crystal  symmetry  system  method  remark  result  measured
NiCa$_2$Si$_3$  #59  -  DFT (PBEsol)  -  K$_0$ 78 GPa  -
AlTcN2  P-4m2  -  r2SCAN meta-GGA  -  modulus of rigidity (G) 77 GPa; modulus of elasticity 208 GPa  -
Hf3Ge2SiO12  C2/c  -  HSE06 hybrid DFT  -  calculated bandgap 6.32 eV  -
sodium hexafluoroscandate (Na$_3$ScF$_6$)  #148  -  r2SCAN+rVV10  -  K$_0$ 47 GPa  Na3ScF6 (P21/c): bulk modulus = 46 GPa (single crystal, high-pressure single-crystal X-ray diffraction)
Ca$_4$PoSe$_3$  #166  -  r2SCAN meta-GGA  -  mean atomic volume 28.1 Å^3/atom  -
(0001) Ni$_3$La$_2$ surface  #166  -  RPBE  -  nitrogen adsorption energy calculated with the RPBE functional -1.74 eV  -
Be$_5$Ge$_2$Si$_3$N$_{10}$  #21  -  r2SCAN meta-GGA  -  K$_0$ 233 GPa  -
Zn3Ga6AlGe3N13  P63  C on N's site  the study of a defect (r2SCAN, against HSE06's band edges)  -  defect formation energy for a midgap Fermi level, minimized over the allowed atomic chemical potentials 2.19 eV  -
VCoSi  Pnma  -  r2SCAN meta-GGA  -  calculated bandgap 0.12 eV  -
Cs4SnSe4  P-43m  -  r2SCAN meta-GGA  -  formation enthalpy -1.18 eV/atom  -
(10$\bar{1}$4) HfScN$_2$ surface  #166  -  r2SCAN meta-GGA  -  surface energy σ 1.55 J/m^2  -
ZrSc$_4$N$_5$  #194  -  r2SCAN meta-GGA  -  maximum local magnetic moment 0.21 Bohr magnetons; saturation magnetization 0.00 T; absolute value of the spin polarization at E$_F$ 0.00 %; ferromagnetic stabilization energy relative to the lowest competing magnetic order -5 meV per magnetic atom  -
3R-ZrCl2  R3m  neutral Cl vacancy  r2SCAN+rVV10  -  vacancy-induced Δμ$_{tot}$ 1 Bohr magnetons  -
AlGa$_2$Ni$_2$  #164  -  r2SCAN meta-GGA  -  magnetic moment per atom 0.00 μ_B/atom  -
Al$_{15}$Ti$_8$O$_{40}$As  #6  -  HSE06 hybrid DFT  -  formation enthalpy -3.05 eV/atom  -
olivine-type Mg$_2$GeSe$_4$  -  -  r2SCAN meta-GGA  -  ρ 4.33 g/cc; energy above the lowest-energy combination of other phases -14 meV atom⁻¹; crystal binding energy relative to isolated atoms 3.48 eV/atom  -
HfInLaBaO$_6$  #7  -  r2SCAN meta-GGA  -  modulus of rigidity (G) 73 GPa; modulus of elasticity 189 GPa  -
copper(II) nitrate (Cu(NO$_3$)$_2$)  #92  (101)-oriented surface  r2SCAN+U+rVV10  perhaps lowered by a distortion  surface energy σ 0.07 J/m^2  -
P$_2$Te$_3$  #14  -  HSE06 hybrid DFT  -  calculated bandgap 1.51 eV  -
NiMnP  #62  -  r2SCAN meta-GGA  -  elongation of the equilibrium crystal shape 1.09; Wulff shape flatness 1.03; percentage area of the main crystallographic form in the equilibrium habit 39 %; average surface energy of the equilibrium crystal shape 1.31 J/m^2; formation energy at a particle size of 5 nm -0.516 eV/atom; sphericity of the equilibrium crystal shape 0.94  -
PtW$_2$Ta  #129  -  r2SCAN meta-GGA  -  energy above the lowest-energy combination of other phases 32 meV atom⁻¹; total density of states (TDOS) at E$_F$ 0.31 per eV per atom  -
vanadium tetrafluoride (VF$_4$)  #15  -  r2SCAN+U+rVV10  -  K$_0$ 26 GPa  -
GdHf16V(CN2)9N18  P3m1  -  HSE06 hybrid DFT  -  calculated bandgap 3.20 eV  -
LuAsO$_3$  #62  neutral lutetium-site vacancy  r2SCAN meta-GGA  -  vacancy-induced Δμ$_{tot}$ 1 Bohr magnetons  -
Mn$_3$B$_4$  #71  -  r2SCAN meta-GGA  -  K$_0$ 242 GPa  -
Zr5In7Al5Sn3  F222  (010) surface  DFT-LDA  -  surface energy σ 1.38 J/m^2  -
Fe3Zn3B  Pm  -  r2SCAN meta-GGA  -  maximum local magnetic moment 2.43 Bohr magnetons; saturation magnetization 0.91 T; absolute value of the spin polarization at E$_F$ 27 %  -
Ti$_2$BaCs$_8$O$_9$  #2  -  HSE06 hybrid DFT  -  calculated bandgap 2.93 eV  -
Ba4Ti2O7(O2)  P4/nmm  -  r2SCAN+rVV10, with faces that a learned potential relaxed and DFT didn't  -  nanoparticle formation energy ΔE$_f$ at a size of 5 nm, using slab models relaxed only with a machine-learned interatomic potential -3.046 eV/atom  -
Ti8Ta3C11  I4/mmm  (001) surface, slab: large  r2SCAN meta-GGA  -  meta-GGA (r2SCAN) adsorption energy for *H 0.43 eV  -
W$_3$TeS$_5$  #12  -  r2SCAN meta-GGA  -  r2SCAN electronic dielectric constant 11.22  -
PdNiFe$_2$  #51  -  r2SCAN meta-GGA  -  ρ 9.23 g/cc; crystal binding energy relative to isolated atoms 4.56 eV/atom; total density of states (TDOS) at E$_F$ 0.822 per eV per atom  -